Calculated properties

ordered Zn₀.₅Cd₀.₅Se₀.₂₅Te₀.₇₅ (Amm2); r2SCAN; hole mass (harmonic mean over directions): 0.217 m_e
K₅PS (P4/mmm); SevenNet-l3i5 (machine-learned potential); elastic constant C44: 10.81 GPa; Poisson's ratio (Hill average): 0.263; longitudinal speed of sound in a polycrystal: 3.982 km/s; transverse speed of sound in a polycrystal: 2.260 km/s; elastic Debye temperature: 233.8 K
In₂CdNi₉ (P-3m1); r2SCAN; lowest optical phonon at the zone centre (negative if imaginary): 79.69 cm⁻¹
Hf3Mo2Pd (P4/mmm), on the lattice of Nb3Mo2Pd; r2SCAN; density of states within about 0.2 eV of the Fermi level: 0.830 states/eV per atom; Drude plasma energy (mean over directions): 5.267 eV; Drude plasma energy (in the basal plane): 5.629 eV; Drude plasma energy (along c): 4.455 eV; resistivity times mean free path, ρλ (mean over directions): 9.067 10⁻¹⁶ Ω m²; resistivity times mean free path, ρλ (in the basal plane): 7.763 10⁻¹⁶ Ω m²
ordered Mg₀.₂₅Zn₀.₂₅Cd₀.₅S₀.₂₅Te₀.₇₅ (Pm); HSE06; mean distance from Zn to its 4 nearest neighbours: 2.622 Å; mean distance from Cd to its 4 nearest neighbours: 2.766 Å
BS (Fmm2), on the lattice of BSe; r2SCAN+D3(BJ) (remark: without LO-TO splitting); top optical phonon: 975 cm⁻¹ [measured: unstrained BS (rhombohedral layered r-BS, R-3m): highest zone-centre phonon = 1041 cm⁻¹ (powder, Raman scattering)]
litharge (lead(II) oxide), +1.5% (110) biaxial strain; LDA; energy relative to the unstrained cell: 2.463 meV/atom; mean in-plane stress, positive in tension: 1.302 GPa
SrPtO3 (P6322); r2SCAN; density: 7.118 g/cm³; mean distance to the nearest neighbour: 2.134 Å; lattice constant a: 5.652 Å; lattice constant c: 5.577 Å; mean distance from Pt to its 6 nearest neighbours: 2.034 Å
MgBa₂O₂Cl₂ (C2/m); r2SCAN; mean distance from the Mg site to its 2 nearest neighbours: 1.893 Å
GaAuZr (F-43m); PBEsol (remark: doubtful); static permittivity: 25
Li3Nb3FeOs2Sn3 (Imm2); HSE06; density: 9.995 g/cm³; mean distance to the nearest neighbour: 2.660 Å; lattice constant a: 4.404 Å; lattice constant b: 13.20 Å; lattice constant c: 6.242 Å; mean distance from Fe to its 8 nearest neighbours: 2.648 Å
Ni₅V (P4/mmm); LDA; density of states within about 0.2 eV of the Fermi level: 1.585 states/eV per atom; spin polarisation near the Fermi level: -45.60 %; largest spin moment on one atom: 0.559 μB